Sn₄Sb₃ (space group R-3m) / r2SCAN+rVV10 (remark: metallic, and in good metals electrons carry most of the heat) / Wiedemann–Franz estimate of the electron thermal conductivity in r2SCAN at room temperature 42 W/(m·K) / B/G 1.62 / longitudinal sound velocity v_L 3.58 km s⁻¹ / sound velocity v_T (shear mode) 2.08 km s⁻¹ / average elastic wave velocity v_m 2.31 km s⁻¹ / T_D 224 K / amorphous limit of the lattice thermal conductivity 0.46 W/(m·K)
MoO₂(TeO₃) (space group Cc) / DFT-r2SCAN / r2SCAN band gap without spin-orbit coupling 2.39 eV
Mo₂O₃(PO₄)₂ (space group Pnma) / DFT-r2SCAN / theoretical lowest direct bandgap 2.17 eV
TlScIn₂Br₆ (space group R-3) / r2SCAN+rVV10 shifted to the HSE06 gap / photon energy at which the direct absorption coefficient reaches 1 μm⁻¹ 3.31 eV / theoretical E_onset − E_g 0.07 eV / photon energy at which the direct absorption coefficient reaches 10 μm⁻¹ 3.53 eV / direct contribution to the absorption coefficient at 589 nm 0.00 per μm / ideal solar cell efficiency η (thickness L = 0.5 μm, direct absorption) 2.2 %
C₂H₇IN₆ (space group Pna2₁) / r2SCAN+rVV10 shifted to the HSE06 gap / zero-frequency electronic refractive index 1.72 / high-frequency relative permittivity 2.94 / refractive index at 589 nm 1.75 / long-wavelength refractive-index anisotropy 0.087 / birefringence at 589 nm 0.095 / constringence 31
Cd(NH₃)₂F₂ (space group C2/m) / r2SCAN+rVV10 / heat of formation -0.99 eV/atom
Mn₇Co (space group Im-3m) / DFT-r2SCAN / mean Bader charge on manganese atoms 0.07 e / mean Bader charge on cobalt atoms -0.50 e
Ti₄PdCu (space group P4/mmm) / DFT-r2SCAN / shear elastic modulus 58.4 GPa / Young's modulus (Y) 154 GPa / lateral contraction ratio ν 0.32 / ρ_calc 6.41 g/cm^3 / bulk modulus B 143 GPa / universal elastic anisotropy index 1.2
Y₃InSe₆ (space group Cmc2₁) / r2SCAN+rVV10 / conduction-band effective mass 0.80 m_0
Rb₃Ac₂PuTe₆ (space group C2/m) / r2SCAN+rVV10 / electron DOS mass m_de 11 m_0 / effective density of states in the conduction band at room temperature 8.8e+20 per cm³ / energy separation to the next conduction band of the same spin 0.00 eV / separation between the spin-up and spin-down conduction band minima 0.90 eV / effective mass of holes 8.2 m_0 / valence-band density-of-states effective mass 2.9 m_0
La₂Ni₁₅Ag₂ (space group R-3m) / DFT-r2SCAN / total magnetic moment per atom 0.36 Bohr magnetons per atom
C₄H₆N₈O₄ (space group Fdd2) / r2SCAN+rVV10 / electron DOS mass m_de 9.4 m_0 / effective density of states in the conduction band at room temperature 7.2e+20 per cm³ / ΔE to next CB 0.00 eV / effective mass of holes 4.7 m_0 / valence-band density-of-states effective mass 9.6 m_0 / VB effective density of states at room temperature 7.5e+20 per cm³
BaCdBi₂ (space group I4/mmm) / r2SCAN+rVV10 / heat of formation -0.67 eV/atom
Sc₂Fe₃Co (space group P6₃/mmc) / DFT-r2SCAN / ħω_p 2.93 eV / rms band velocity at the Fermi level 3.62 ×10⁵ m/s / bulk resistivity × electron mean free path 24.5 ×10⁻¹⁶ Ω m² / minimum plasma frequency 2.88 eV / largest principal plasma frequency 3.02 eV / best-axis ρλ 21.1 ×10⁻¹⁶ Ω m²
SrIrPdAl₅ (space group Imm2) / DFT-r2SCAN / elastic tensor component C44 35.7 GPa / elastic tensor component C55 46.7 GPa / elastic tensor component C66 62.0 GPa
TlAsF₆ (space group R-3) / DFT-HSE06 / theoretical bandgap energy 6.25 eV
KAgVBr₆ (space group C2) / r2SCAN+U+rVV10 / total magnetic moment per atom 0.00 Bohr magnetons per atom
BaSr2SnS4 (space group Imma) / DFT-HSE06 / theoretical lowest direct bandgap 2.72 eV / theoretical energy gap including spin-orbit interaction 2.69 eV / theoretical SOC-corrected minimum direct gap 2.69 eV
SnSbSe₂ (space group P2₁/m) / r2SCAN+rVV10 / mean atomic volume 28.1 A^3/atom
ordered LiHf₀.₅Ti₀.₅IrSn (space group P-4m2) / r2SCAN shifted to the HSE06 gap / zero-frequency electronic refractive index 3.88 / high-frequency relative permittivity 15.0 / refractive index at 589 nm 4.93 / long-wavelength refractive-index anisotropy 0.018 / birefringence at 589 nm 0.197 / photon energy at which the direct absorption coefficient reaches 1 μm⁻¹ 2.16 eV
Fr₂MnCl₄ (space group I4/mmm) / r2SCAN+U+rVV10 / mean atomic volume 32.4 A^3/atom
Ir₃PtCu₂B₃ (space group Amm2) / DFT-r2SCAN / heat of formation -0.19 eV/atom
C2H4O6P2Sn2 (space group P21/c) / r2SCAN+rVV10 / mean atomic volume 12.2 A^3/atom; vs expt.: volume = 12.44 Å³/atom (293 K, diffraction)
rhombohedral SbI3 (space group R-3) / r2SCAN+rVV10 / Sb 5s electron count per atom (filled states) 2.0 / occupied Sb 5s band center relative to the valence band maximum -8.10 eV / Sb 5p electron count per atom (filled states) 2.4 / I 5p electron count per atom (filled states) 5.2 / occupied I 5p band center relative to the valence band maximum -1.75 eV
V₂Ru (space group Cmcm) / DFT-r2SCAN / color coordinate L* 83 / CIE 1976 a* coordinate 0.00 / CIELAB b* 0.00 / chroma in the CIE L*a*b* colour space 1
Ra₂MgSb₂ (space group Ibam) / r2SCAN+rVV10 / Mg–Sb nearest-neighbor distance 2.89 Å / Ra–Mg nearest-neighbor distance 3.63 Å
La₃Sc₂S₇ (space group C2/m) / DFT-r2SCAN / mean atomic volume 23.5 A^3/atom
Y₃IrO₆ (space group R-3) / GW (G0W0 from r2SCAN) / theoretical lowest direct bandgap 4.05 eV / Z factor at the valence band edge 0.76 / QP weight at the CBM 0.79 / theoretical energy gap including spin-orbit interaction 3.85 eV / theoretical SOC-corrected minimum direct gap 3.85 eV
ordered Mg₀.₅Zn₀.₅GeO₃ (space group C2/c) / DFT-r2SCAN / elastic tensor component C46 25.6 GPa
Cs₃BAs₂ (space group C2/c) / r2SCAN+rVV10 / Cs 5p electron count per atom (filled states) 6.0 / occupied Cs 5p band center relative to the valence band maximum -9.11 eV / B 2p electron count per atom (filled states) 2.5 / As 4s electron count per atom (filled states) 1.6 / occupied As 4s band center relative to the valence band maximum -9.43 eV / As 4p electron count per atom (filled states) 4.2
MgAg₄Ga₃ (space group C2/m) / DFT-r2SCAN / Ag 4d electron count per atom (filled states) 9.8 / silver 4d band centre (filled states only, Fermi level at zero) -5.34 eV / Ga 4s electron count per atom (filled states) 1.4 / gallium 4s band centre (filled states only, Fermi level at zero) -6.16 eV / Ga 4p electron count per atom (filled states) 2.5 / gallium 4p band centre (filled states only, Fermi level at zero) -3.47 eV
Rb₂HfF₆ (space group P-3m1) / DFT-r2SCAN / bulk modulus B 28.0 GPa